zinc-blende CdSe (F-43m), at 4.5 GPa by r2SCAN meta-GGA => volume 26.7 Å3/atom; vs experiment: CdSe (P63mc) at ambient pressure: volume 28.05 Å³/atom (diffraction)
CsCl-type RuZr by DFT (PBE) => volume 17.5 Å3/atom; vs experiment: volume 17.16 Å³/atom (diffraction)
CdTe (Cmc21) by PET-OMAD-S (machine-learned potential) => volume 34.3 Å3/atom; vs experiment: CdTe (F-43m): volume 34.01 Å³/atom (diffraction)
IrRhCu6 (P-6m2) by DFT (PBEsol) => volume 12.0 Å3/atom
L10 NiCu (P4/mmm) by DFT (PBEsol) => volume 10.8 Å3/atom
rock-salt InTe, at 8 GPa by PW91 => volume 26.9 Å3/atom; vs experiment: InTe (Fm-3m) at ambient pressure: volume 29.22 Å³/atom (diffraction)
Al (Fm-3m), -2% uniaxial strain along [001] by DFT (PBE) => volume 16.3 Å3/atom; vs experiment: unstrained Al (Fm-3m): volume 16.60 Å³/atom (diffraction)
Cu3Al (Pm-3n) by r2SCAN meta-GGA => volume 12.2 Å3/atom
MgO, +2% biaxial strain in the (110) plane by rigid-ion Morse (force field) => volume 9.8 Å3/atom; vs experiment: unstrained MgO (Fm-3m): volume 9.35 Å³/atom (300 K, diffraction)
hexagonal diamond Si (P63/mmc) by revTPSS => volume 20.1 Å3/atom; vs experiment: Si (Fd-3m): volume 20.02 Å³/atom (diffraction)
rock-salt TiC (Fm-3m), -1% uniaxial strain along [111] by PET-MAD-S 1.6 (machine-learned potential) => volume 10.2 Å3/atom; vs experiment: unstrained TiC (Fm-3m): volume 10.13 Å³/atom (diffraction)
rock-salt CaSe (Fm-3m) by DFT (PBEsol) => volume 25.4 Å3/atom
Au, at 2 GPa by DFT (PBEsol) => volume 16.8 Å3/atom; vs experiment: Au (Fm-3m) at ambient pressure: volume 16.96 Å³/atom (diffraction)
cubic Li2S, at 20 GPa by DFT (PBE) => volume 11.7 Å3/atom; vs experiment: Li2S (Fm-3m) at ambient pressure: volume 15.62 Å³/atom (diffraction)
wurtzite SiC, +0.5% biaxial strain in the (10-10) plane by DFT (PBEsol) => volume 10.4 Å3/atom; vs experiment: unstrained SiC (P63mc): volume 10.34 Å³/atom (diffraction)
ordered In0.5Al0.5N (R3m), +1.6% biaxial strain in the (0001) plane by revPBE+D3(BJ) => volume 13.1 Å3/atom